crystal & space group & system & theory & remark & theoretical band gap [eV] & expt. \\
\hline
Sn2PbSi & Pmm2 & +0.75% biaxial strain in the (001) plane & LDA & - & 0.00 & - \\
Zn2SeTe & Pmmm, orthorhombic & - & WC & - & 0.00 & ZnSe0.5Te0.5 (alloy, F-43m): band gap = 2.12 eV \\
tungsten molybdenum sulfide (WMo3S8) & Cm, monoclinic & -2% uniaxial strain along [010] & HSE06@PBE & - & 1.31 & - \\
hafnium zirconium oxide (HfZrO4) & R-3m, rhombohedral & at 6 GPa & WC & - & 3.49 & - \\
diopside (CaMgSi2O6) & C2/c, monoclinic & - & revTPSS & - & 5.05 & - \\
indium telluride (InTe) & P63/mmc, hexagonal & -3.6% biaxial strain in the (0001) plane & HSE06@PBE & - & 0.90 & InTe (P63/mmc): band gap = 2.1 eV (film, 1 layer, scanning tunnelling spectroscopy) \\
K3CrF7 & P4/mbm & - & revPBE & doubtful: the gap is so narrow that the bands may be crossed or inverted & 0.08 & - \\
Pt4SeS7 & - & 2D form, +0.5% biaxial strain in its plane & HSE06@PBE & - & 2.46 & - \\